{"compound": "Fe2CoNi", "space_group": "P4/mmm", "system": "+1% biaxial strain in the (001) plane", "method": "PW91", "net magnetization [μ_B/atom]": 1.9}
{"compound": "ordered ZrTa0.5Nb0.5Si2", "space_group": "P2/m", "system": "+2% biaxial strain in the (100) plane", "method": "LDA (VWN)", "D(E) averaged from about 0.2 eV below to about 0.2 eV above EF [states/eV per atom]": 0.581}
{"compound": "Au2Ni2Pd2InGe", "space_group": "P3m1", "method": "PBEsol", "mean atomic volume [A^3/atom]": 15}
{"compound": "Nb6PtPd", "space_group": "P4/mmm", "system": "-1% biaxial strain in the (110) plane", "method": "PET-OMAD-S (machine-learned potential)", "elastic strain energy [meV per atom]": 2.485, "mean in-plane normal stress in the tension-positive convention [GPa]": -2.344}
{"compound": "ordered MgSi0.5Ge0.5O3", "space_group": "Cm", "method": "MACE-MPA-0+D3(BJ) (machine-learned potential)", "formation energy [eV atom⁻¹]": -2.5}
{"compound": "LaNiLi", "space_group": "P-62m", "method": "PBE", "theoretical density [g cm⁻³]": 5.447, "mean NN distance [angstrom]": 2.806, "unit cell dimension a [angstrom]": 7.289, "c [angstrom]": 4.065, "average nearest-neighbor distance at the 12-coordinate Li site [angstrom]": 3.052}
{"compound": "Sr2Pd5Cd5", "space_group": "P-6m2", "method": "PBE", "formation energy [eV atom⁻¹]": -0.4}
{"compound": "Ag2CuHgAs2S6", "space_group": "P1", "method": "LDA", "D(E) averaged from about 0.4 eV below to about 0.4 eV above EF [states/eV per atom]": 0.358}
{"compound": "HgPbBi2", "space_group": "P3m1", "method": "PET-MAD-S 1.6 (machine-learned potential)", "elastic stiffness c44 [GPa]": 3.27, "Poisson's ratio (Voigt–Reuss–Hill average)": 0.409, "longitudinal sound speed in the polycrystalline material [km/s]": 2.243, "isotropic aggregate VS [km/s]": 0.879, "elastic-constant Debye temperature TD [K]": 86.80}
{"compound": "ordered Cs0.5Rb0.5LuSe2", "space_group": "P1", "method": "LDA", "directional harmonic mean hole mass ⟨1/mh*⟩⁻¹ [m0]": 0.370}
{"compound": "carbon dioxide (CO2)", "space_group": "C2/c", "method": "PBEsol", "theoretical density [g cm⁻³]": 3.158, "mean NN distance [angstrom]": 1.373, "unit cell dimension a [angstrom]": 7.159, "cell length b [angstrom]": 3.890, "c [angstrom]": 7.263, "lattice angle β of the conventional cell [degrees]": 113.8, "experiment": "CO2 (dry ice, Pa-3): density = 1560 kg/m³"}
{"compound": "MgCd3SSe3", "space_group": "R3m", "system": "+1.8% shear strain between [1-100] and [11-20]", "method": "MACE-MPA-0 (machine-learned potential)", "elastic strain energy [meV per atom]": 0.488, "stress in shear [GPa]": 0.306}
{"compound": "KTiPCl", "space_group": "R3m", "system": "-4.5% uniaxial strain along [0001]", "method": "PBE", "net magnetization [μ_B/atom]": 0.2}
{"compound": "SnHgS2", "space_group": "R3m", "method": "rev-vdW-DF2", "bulk modulus B0 [GPa]": 34}
{"compound": "InAl3O6", "space_group": "R3", "system": "+1.6% biaxial strain in the (0001) plane", "method": "HSE06@PBE", "calculated energy gap [eV]": 5.2}
{"compound": "CoNi2Al3", "space_group": "P4/mmm", "system": "-1% biaxial strain in the (001) plane", "method": "PBEsol", "strain perpendicular to the (001) plane [%]": 1.571}
{"compound": "Hf3W3C5", "space_group": "Cm", "system": "+1.5% biaxial strain in the (001) plane, other dimensions held", "method": "r2SCAN", "D(E) averaged from about 0.4 eV below to about 0.4 eV above EF [states/eV per atom]": 0.356, "elastic strain energy [meV per atom]": 9.497, "mean in-plane normal stress in the tension-positive convention [GPa]": 8.074}
{"compound": "Pb2Mn2Si2O9", "space_group": "C222_1", "method": "PBE+U", "net magnetization [μ_B/atom]": 0.5}
{"compound": "WPF", "space_group": "P-6m2", "method": "PBE+D3(BJ)", "mean atomic volume [A^3/atom]": 15}
{"compound": "ordered LiTa0.5Nb0.5O3", "space_group": "C2", "system": "+2% uniaxial strain along [001]", "method": "rSCAN", "remark": "doubtful", "directional harmonic mean hole mass ⟨1/mh*⟩⁻¹ [m0]": 1.564}
{"compound": "In2Al2BAs5", "space_group": "Cm", "system": "-2% biaxial strain in the (001) plane", "method": "PBEsol", "calculated energy gap [eV]": 0.3}
{"compound": "Zn7S4Se3", "space_group": "R3m", "method": "optB88-vdW", "elastic-constant Debye temperature TD [K]": 298.1}
{"compound": "niobium monoxide (NbO)", "space_group": "Pm-3m", "system": "-2% biaxial strain in the (001) plane", "method": "MACE-MPA-0 (machine-learned potential)", "mean atomic volume [A^3/atom]": 12, "experiment": "unstrained NbO (Pm-3m): volume = 12.44 Å³/atom (diffraction)"}
{"compound": "antimony (Sb)", "space_group": "Im-3m", "method": "r²SCAN+D3(BJ)", "bulk modulus B0 [GPa]": 69, "experiment": "Sb (R-3m): bulk modulus = 39.8 GPa"}
{"compound": "3C-gallium phosphide", "method": "PBEsol", "formation energy [eV atom⁻¹]": -0.4, "experiment": "formation enthalpy = -102 kJ/mol (cubic)"}
{"compound": "ordered Mg0.5Zn0.5O", "space_group": "P3m1", "system": "-1.5% biaxial strain in the (11-20) plane", "method": "PET-MAD-S 1.6 (machine-learned potential)", "mean atomic volume [A^3/atom]": 12}
{"compound": "t-hafnium oxide", "system": "at 12 GPa", "method": "GW (G0W0@PBE)", "calculated energy gap [eV]": 6.3, "experiment": "HfO2 (phase not stated) at ambient pressure: band gap = 5.68 eV (approximate value)"}
{"compound": "LiFe2ZnAs2", "space_group": "Pmma", "system": "+1% biaxial strain in the (001) plane", "method": "PBEsol", "D(E) averaged from about 0.4 eV below to about 0.4 eV above EF [states/eV per atom]": 0.569, "elastic strain energy [meV per atom]": 1.283, "mean in-plane normal stress in the tension-positive convention [GPa]": 1.852}
{"compound": "Ni3Cu3Sn2", "space_group": "R-3m", "system": "at 8 GPa", "method": "PBE", "D(E) averaged from about 0.2 eV below to about 0.2 eV above EF [states/eV per atom]": 0.406}
{"compound": "CdGeO2Br2", "space_group": "Pmm2", "system": "at 3 GPa", "method": "PBE+D3(BJ)", "unit cell dimension a [angstrom]": 3.384, "cell length b [angstrom]": 3.648, "c [angstrom]": 8.658, "theoretical density [g cm⁻³]": 5.854, "mean NN distance [angstrom]": 2.171, "shortest Cd–X distance (X in the first shell) [angstrom]": 2.191}
{"compound": "ordered AlP0.5As0.5", "space_group": "R3m", "method": "PBEsol", "isotropic aggregate VS [km/s]": 3.723, "elastic-constant Debye temperature TD [K]": 442.7}
{"compound": "TiNbS4", "space_group": "Cmmm", "method": "MACE-MPA-0 (machine-learned potential)", "formation energy [eV atom⁻¹]": -1.0}